Calculated properties

WS2 in P-6m2
functional: DFT (LDA)
hole mass (harmonic mean over directions): 0.911 m_e
lab value: WS2 (single layer, P63/mmc): hole mass 0.39 m_e (monolayer, film, 300 K, parabolic fit of ARPES bands)

monoclinic NiIrPt₄Al₈ in No. 10
functional: DFT-r2SCAN
density of states within about 0.4 eV of the Fermi level: 0.238 states/eV per atom
shear modulus (Hill average): 83.84 GPa
Young's modulus (Hill average): 217.1 GPa
Poisson's ratio (Hill average): 0.295
longitudinal speed of sound in a polycrystal: 5.397 km/s
transverse speed of sound in a polycrystal: 2.912 km/s

tetragonal SrCrF₄ in No. 140, spins alternating (101) planes
functional: DFT-HSE06
theoretical smallest direct gap: 4.739 eV
largest spin moment on one atom: 3.715 μB
energy relative to the ferromagnetic start: -0.37 meV per Cr atom

tetragonal MgAg₄P₂ in No. 136
functional: DFT-PBEsol
theoretical band gap: 0.00 eV

monoclinic H₄CoO₂F₂ in No. 12
functional: rev-vdW-DF2
remark: doubtful
hole mass (harmonic mean over directions): 6.816 m_e

tetragonal FeNiLi₂ in No. 99
functional: DFT (LDA)
net moment: 0.63 μB/atom

trigonal Zr₄Nb₅ in No. 164
functional: DFT-HSE06
volume: 20.0 Å³/atom

skippenite (Bi₂Se₂Te)
functional: PET-OMat-S+D3(BJ) (machine-learned potential)
volume: 30.2 Å³/atom
lab value: volume 29.43 Å³/atom (diffraction)

monoclinic Ca₂Sc₃Se₆ in No. 12
functional: DFT-r2SCAN
energy of formation: -2.10 eV/atom

VGa2O4 in Imma
functional: CHGNet 0.3.0 (machine-learned potential)
volume: 11.1 Å³/atom

cubic potassium metaniobate in No. 221, +2% uniaxial strain along [001]
functional: AK13
theoretical band gap: 1.95 eV

RhNi3Al4 in P4/mmm
functional: DFT (LDA)
density of states within about 0.2 eV of the Fermi level: 0.506 states/eV per atom